| Crystal | Symmetry | System | Functional | Bulk modulus B0 [GPa] | expt. |
|---|---|---|---|---|---|
| TbNi2Ga intermetallic | Pmma, no. 51 | - | GGA-PBE | 98 | - |
| Lu4Ta3Os9 intermetallic | Pm-3m, no. 221 | - | r²SCAN | 225 | - |
| La4LuS4Cl | I4/m, no. 87 | - | r²SCAN | 81 | - |
| TlY2O3Cl3 | P-3m1, no. 164 | - | r2SCAN+rVV10 | 42 | - |
| arsenopyrite-type FeAsTe | - | - | r²SCAN | 118 | - |
| Na3SbO4 | P2/c, no. 13 | - | r²SCAN | 78 | - |
| thallium calcium chloride (TlCaCl3) | Pm-3m, no. 221 | - | r²SCAN | 29 | - |
| cooperite (PtS) | - | no spin | r²SCAN | 144 | - |
| cerium niobium oxide (CeNbO4) | C2/c, no. 15 | - | r²SCAN | 117 | - |
| Tm2Ge(TeO6)(TeO3)2 | P1, no. 1 | no spin | r2SCAN+rVV10 | 42 | - |
| HfMnCo2 intermetallic | Fm-3m, no. 225 | - | r²SCAN | 167 | - |
| ZrCoAl5 intermetallic | P4/mmm, no. 123 | - | r²SCAN | 121 | - |
| Rb3AuPb4 | Pmmn | - | r2SCAN+rVV10 | 16 | - |
| alpha-BaZr(PO4)2 | C2/m, no. 12 | - | r²SCAN | 61 | - |
| SrBC2I | P21, no. 4 | - | r²SCAN | 44 | - |
| beryllium aluminum oxide (Be6Al2O9) | Cm, no. 8 | - | r2SCAN+U | 163 | - |
| CdGeO3 perovskite | Pnma, no. 62 | - | r²SCAN | 216 | - |
| lithium niobium boride (LiNbB4) | P6/mmm, no. 191 | - | r²SCAN | 152 | - |
| vanadium beryllium phosphide (V2BeP) | Pmn21, no. 31 | - | r²SCAN | 203 | - |
| Ti2VB4C | P3m1, no. 156 | - | r²SCAN | 267 | - |
| ordered EuCd0.5Zn0.5 | Fm-3m, no. 225 | - | r²SCAN | 36 | - |
| beta-cristobalite AlPO4 | F-43m, no. 216 | - | r²SCAN | 129 | AlPO4 (berlinite, P3121): bulk modulus = 36 GPa (single crystal, isothermal, pressure derivative assumed 4, static compression) |
| RbB2O3F | P-3, no. 147 | - | r²SCAN | 51 | - |
| marcasite FeS2 | Pnnm | no spin | r²SCAN | 155 | FeS2 (Pnnm): bulk modulus = 146.5 GPa (powder, high-pressure X-ray diffraction) |